| formula | symmetry | observed | method | bulk modulus B0 [GPa] |
|---|---|---|---|---|
| Sn13O10F6 | C2/c | - | DFT (r2SCAN) | 15 |
| Ni2SnSe3 | P-3m1 | - | r²SCAN+rVV10 | 68 |
| Cs2Ni(NO3)4 | P-1 | - | r²SCAN+rVV10 | 20 |
| MoO2(NO3)2 (dioxomolybdenum(VI) nitrate) | P2_1/c | - | r²SCAN+rVV10 | 11 |
| K2NaGaP2 | Ibam | - | r²SCAN+rVV10 | 29 |
| Pt2B | Pnnm | - | DFT (r2SCAN) | 241 |
| LiZnP | F-43m | - | DFT (r2SCAN) | 70 |
| Bi25FeO39 | P1 | - | r²SCAN+U | 49 |
| Co8RhGe8Te7 | P1 | - | DFT (r2SCAN) | 109 |
| bcc Fe | Im-3m | bulk modulus = 170 GPa (293 K) | DFT (r2SCAN) | 177 |
| Mg2HfSn(SO4)6 | R3 | - | DFT (r2SCAN) | 40 |
| CaAlO(BO3) | Ccc2 | - | r²SCAN+rVV10 | 96 |
| BaCdO2 | Pnma | - | DFT (r2SCAN) | 93 |
| ordered SrIn1.5Al0.5 | P3m1 | - | DFT (r2SCAN) | 41 |
| NiSn | P63/mmc | - | DFT (r2SCAN) | 126 |
| Zr6ZnGa | Fm-3m | - | DFT (r2SCAN) | 100 |
| meisserite (Na5UO2(HSO4)(SO4)3·H2O) | - | - | r²SCAN+rVV10 | 41 |
| L21 Au2ZrIn | - | - | r²SCAN+rVV10 | 145 |
| orthorhombic diantimony triselenide | - | bulk modulus = 30 GPa (powder, pressure-volume equation of state) | DFT (r2SCAN) | 19 |
| MgZnO2 | I-42d | - | r²SCAN+rVV10 | 139 |
| chalcopyrite AgAlSe2 | I-42d | - | r²SCAN+rVV10 | 62 |
| La3NbO7 | Pnma | - | DFT (r2SCAN) | 111 |
| TaWB | Cmcm | - | DFT (r2SCAN) | 309 |
| LaPd3P2 | C2/m | - | DFT (r2SCAN) | 137 |